Within r2SCAN+D4, C5H3N2Cl5 (P1) is found to have a formation energy with respect to competing phases of 176 meV per atom.

Within DFT (r2SCAN), PdPb2 (I4/mcm) is found to have a mass per unit volume of 12.20 g/cm³, a formation energy with respect to competing phases of -3 meV per atom, a cohesion energy of 3.46 eV per atom and a DOS at the Fermi level of 0.50 per eV per atom.

La5Os2Bi (I4/mcm) (no spin) was studied in DFT-PBE, where its atomic volume equals 29.7 Å³ per atom.

Ge2 Ir2 Np1 (C2/m) was studied in DFT (r2SCAN), where its maximum on-site magnetic moment equals 3.40 μB, its μ_0M_s equals 0.00 T, its modulus of the electron spin polarization P(EF) equals 0.0 % and its lowest energy among non-FM spin configurations, referenced to FM equals -32 meV per magnetic atom.

Within DFT-PBE, RhBe3 (P63/mmc) is found to have an E_form of -0.44 eV per atom.

Within HSEsol, Bi1 Br1 Ca1 O2 (P21/m) is found to have a magnetic moment of 0.00 μB per atom.

Within DFT (r2SCAN), Cl4 Gd2 O1 (P21/m) is found to have a mass per unit volume of 4.84 g/cm³, a formation energy with respect to competing phases of 43 meV per atom and a cohesion energy of 5.19 eV per atom.

F6 Mn1 V1 (R-3) (transition: Curie) was studied in r2SCAN fit to orders, where its TC^MFA (total-energy mapping) equals 189 K, its Weiss constant from a fit to ordered spin states equals 76 K, its width of the magnon spectrum from mapping the energies of magnetic orders onto a spin model equals 123 meV and its spin wave stiffness coefficient from exchange constants fitted to spin configurations equals 67 meV Å².

Within the Bethe-Salpeter equation (on r2SCAN's bands), Ba1 F6 Pb2 (P3) is found to have a BSE binding energy of the lowest singlet exciton of 0.999 eV, an energy of the first bright exciton relative to the lowest singlet exciton of 0.000 meV, an energy of the first non-dark singlet exciton relative to the lowest singlet of 0.000 meV, a total oscillator strength f_tot of the first bright exciton of 1.78 per nm³, a f_osc (first bright exciton, optimal polarization) of 5.3 per nm³ and a singlet–triplet energy gap ΔEST of 580.1 meV.

Within DFT (r2SCAN), Ti5MoSb2 (P42/mcm) is found to have a compression modulus of 137 GPa.

As2 Pt1 Y2 (P63/mmc) was studied in DFT (r2SCAN), where its E_form equals -1.52 eV per atom.

Within hybrid DFT (HSE06), Fe1 K1 Mo2 O8 (P-3m1) is found to have a calculated band-gap energy of 3.89 eV.

Au1 In1 Lu1 (P-62m) was studied in DFT (r2SCAN), where its compression modulus equals 99 GPa.

K1 Ni2 O6 Te1 (P21) was studied in DFT-PBE, where its calculated Eg (direct) equals 0.59 eV.

Li4Fe3O7 (C2/m) was studied in r2SCAN+U, where its E_form equals -1.87 eV per atom.

Within BEEF-vdW, sodium ferrite (Ima2) is found to have a magnetic moment of 0.00 μB per atom. When NaFeO2 (R-3m) is measured, the saturation moment per atom is 1.25 μB (in a saturating field, pulsed-field magnetization to 25 T).

Within DFT-PBEsol, Cs1 F3 Ge1 (R3m) (compare: mixture) is found to have a volume calculated with the PBEsol functional of 20.69 Å³ per atom and a PBEsol formation energy of -2.451 eV per atom.

Ce2 Rh3 Si1 (R-3m) was studied in DFT (r2SCAN), where its calculated band-gap energy equals 0.00 eV.

BeO (F-43m) was studied in DFT (r2SCAN), where its atomic volume equals 6.8 Å³ per atom. Experimentally, BeO (P63mc) has a volume of 6.90 Å³/atom (diffraction).

Ba1 P4 Se1 Si3 (I212121) was studied in hybrid DFT (HSE06), where its calculated Eg (direct) equals 1.15 eV.

TiNiSi-type LaPtSn (Pnma) was studied in DFT-PBEsol, where its magnetic moment equals 0.00 μB per atom.

sodium nickel trifluoride (Cmcm) was studied in DFT-PBE, where its atomic volume equals 11.6 Å³ per atom. In the lab, NaNiF3 (Cmcm) shows a volume of 11.26 Å³/atom (293 K, diffraction).

Within rev-vdW-DF2, zinc germanium diarsenide (Pm) is found to have a calculated band-gap energy of 0.00 eV. Measurements on ZnGeAs2 (I-42d) find a band gap of 1.15 eV.

Li2 S4 Si1 Zn1 (I-4) was studied in hybrid DFT (HSE06), where its calculated band-gap energy equals 4.42 eV. Experimentally, Li2 S4 Si1 Zn1 (orthorhombic) has a band gap of 3.9 eV.

Within DFT (r2SCAN), B2 Be1 O4 (R-3) is found to have a mass per unit volume of 3.16 g/cm³, a formation energy with respect to competing phases of -25 meV per atom and a cohesion energy of 6.64 eV per atom.

Within r2SCAN+rVV10, Cs2Fe5O8 (P3m1) is found to have a magnetic moment of 0.00 μB per atom.

Ba3 Pt1 Sn1 (Pnma) was studied in DFT (r2SCAN), where its mass per unit volume equals 5.73 g/cm³, its formation energy with respect to competing phases equals 34 meV per atom and its cohesion energy equals 3.79 eV per atom.

Within DFT (r2SCAN), Bi1 F6 Tl1 (P-6m2) is found to have an atomic volume of 12.3 Å³ per atom.

Within r2SCAN+rVV10, AgZnF4 (P21/c) is found to have an E_form of -1.96 eV per atom.

As1 H1 La1 Li1 (P-6m2) was studied in DFT-PBE, where its atomic volume equals 16.8 Å³ per atom.

diiron trioxide (Cmc21) was studied in DFT-PBE, where its atomic volume equals 15.9 Å³ per atom. In experiments on Fe2O3 (R-3c), the volume is 10.06 Å³/atom (diffraction).

Na1 O4 Pd2 (R-3m) was studied in DFT (r2SCAN) (remark: the magnetic order is undecided), where its maximum on-site magnetic moment equals 0.31 μB, its μ_0M_s equals 0.15 T, its modulus of the electron spin polarization P(EF) equals 99 % and its lowest energy among non-FM spin configurations, referenced to FM equals 2 meV per magnetic atom.